According to r²SCAN+rVV10, K₂AgRhBr₆ (P-3m1) has a volume of 30 Å³/atom.
At the r²SCAN level, Rh₄Zn₃Ga (I4/mmm) shows a volume of 13 Å³/atom.
According to r²SCAN, ScHfS3 (P-6c2) has a volume of 21 Å³/atom.
At the r²SCAN level, Na3Sr2RuO6 (C2/m) shows a volume of 14 Å³/atom.
According to r²SCAN, Sc₄RhCu₂In (R-3m) has a volume of 18 Å³/atom.
According to r²SCAN+rVV10, N3SO2F (Cc) has a volume of 14 Å³/atom.
According to r²SCAN, Li₂SrMgCl₆ (R3) has a volume of 23 Å³/atom.
At the r²SCAN level, calcium titanate (CaTiO₃) (P4mm) shows a volume of 12 Å³/atom. Measurements on CaTiO3 (Pnma) find a volume of 11.18 Å³/atom (298 K, diffraction).
At the r²SCAN level, La₂Pd₃Zn₂ (C2/m) shows a volume of 21 Å³/atom.
According to r²SCAN+rVV10, InAlP₂Se₈ (P222) has a volume of 30 Å³/atom.
At the r²SCAN level, CdMnSnS₄ (Imma) shows a volume of 22 Å³/atom.
At the r²SCAN level, MgV6P4 (P-6m2) shows a volume of 14 Å³/atom.